Simulation summary

At the DFT (r2SCAN) level, KIr2Si2 [I4/mmm] shows a total magnetic moment per atom of 0.00 Bohr magnetons per atom.

At the DFT (r2SCAN) level, interstitial H in K2Pd6Sb [C2/m] shows a binding energy of a single interstitial H atom of 0.69 eV, a volume change on inserting one H atom of 4.7 Å³ and a difference in total cell magnetic moment (with minus without one interstitial H atom) of 0.00 μB.

According to r²SCAN with independent particles and G0W0's gap, at long wavelengths, Li2CaO2 [P-3m1] (gap: G0W0, wavelength: 193, thickness: 500) has a static refractive index in the independent-particle approximation of 1.68 and a static birefringence Δn (IPA) of 0.002.

According to DFT (r2SCAN), RhSn2 [I4/mcm] has a mass density of 9.56 g/cm^3, a formation energy with respect to competing phases of 51 meV per atom, an E_coh of 4.34 eV atom⁻¹ and a density of states at the Fermi energy of 0.39 per eV per atom. Measurements on RhSn2 (CoGe2 type) find a density of 9.39 g/cm³ (low-temperature form).

At the DFT (r2SCAN) level, ZrCoSn [P-62m] shows a total magnetic moment per atom of 0.00 Bohr magnetons per atom.

According to r²SCAN+rVV10, LaPdBi [F-43m] has a mass density of 9.23 g/cm^3, a formation energy with respect to competing phases of -83 meV per atom and an E_coh of 4.83 eV atom⁻¹.

At the hybrid DFT (HSE06) level, NaNbO2 [P6_3/mmc] shows a calculated Eg^dir of 2.41 eV.

According to DFT (r2SCAN), B4CO4 [I-4] has a mass density of 3.30 g/cm^3, a formation energy with respect to competing phases of 77 meV per atom and an E_coh of 6.70 eV atom⁻¹.

According to HSE (25% exact exchange in Si, 33% in Ge) defect energies with mass action, Ge–35% Si alloy with gallium doping of 10^20.37 cm⁻³, grown at 900 °C under a hydrogen partial pressure of 10^−1.5 bar and post-annealed at 650 °C has a base-10 logarithm of the hole concentration per cm³ of 20.37.

According to mBJ, 1T-TiSe2 [P-3m1] has a calculated TB-mBJ bandgap of 0.00 eV. In experiments on TiSe2 (P-3m1), the band gap is 0.08 eV (1T, normal state (1x1x1), 300 K, ARPES).

At the HSE06+D3 level, kesterite Cu2ZnGeS4 [I-4] shows a calculated Eg^dir of 2.16 eV, a mass density of 4.50 g/cm^3 and a formation energy with respect to competing phases of -18 meV per atom. In experiments on Cu2ZnGeS4 (I-4), the optical gap is 1.85 eV (kesterite, powder, 298 K, direct-transition Tauc plot, synthesized with 5% sulfur excess, diffuse reflectance). In experiments on Cu2ZnGeS4 (orthorhombic, Pmn21), the density is 4.34 g/cm³ (experimental density).

At the Quantum ESPRESSO (PBE, equivalent core) level, the −0.5%-strained surface with H3CO–Si(O)(O)–Si–PH2 dimers shows a Si 2p core-level shift of the left atom of 2.99 eV and a ΔBE(Si 2p, right atom) of 0.43 eV.

According to hybrid DFT (HSE06), Ca2Ag3TaO6 [C2/m] has a calculated band-gap energy of 3.23 eV.

At the r²SCAN+rVV10 level, the (001) face of orthorhombic perovskite NaPaO3 shows an ionization energy of 5.05 eV.

At the DFT (r2SCAN) level, MnP-type PtGe [Pnma] shows a mean atomic volume of 16.4 Å3/atom. In the lab, it shows a volume of 16.14 Å³/atom (diffraction).

According to our DFT code (PBEsol), Si: silicon with 1 B added and 3 Si removed, in charge state −1, structure 183dfd has an E_rel (start = 0) of -2.19 eV.